Computed values

At the DFT (r2SCAN) level, CuPN2 in P-4m2 shows a volume of 9.6 Å³ per atom. According to DFT (r2SCAN), Ni3S2 in Cmcm has a volume of 12.0 Å³ per atom. When Ni3S2 (R32) is measured, the volume is 13.60 Å³/atom (diffraction). At the DFT (r2SCAN) level, Ba3GeO5 in No. 140 shows a volume of 17.3 Å³ per atom. According to r²SCAN+rVV10, the lanthanum zirconium fluoride LaZrF7 in No. 59 has a volume of 14.1 Å³ per atom. At the DFT (r2SCAN) level, the hafnium vanadium germanide HfVGe in No. 139 shows a volume of 16.4 Å³ per atom. According to DFT (r2SCAN), U3P2S in No. 164 has a volume of 22.8 Å³ per atom. According to DFT (r2SCAN), the lanthanum vanadium nitride La5V3N10 in No. 99 has a volume of 13.9 Å³ per atom. According to DFT (r2SCAN), the rubidium thallium palladium chloride Rb2TlPdCl5 in No. 65 has a volume of 30.6 Å³ per atom.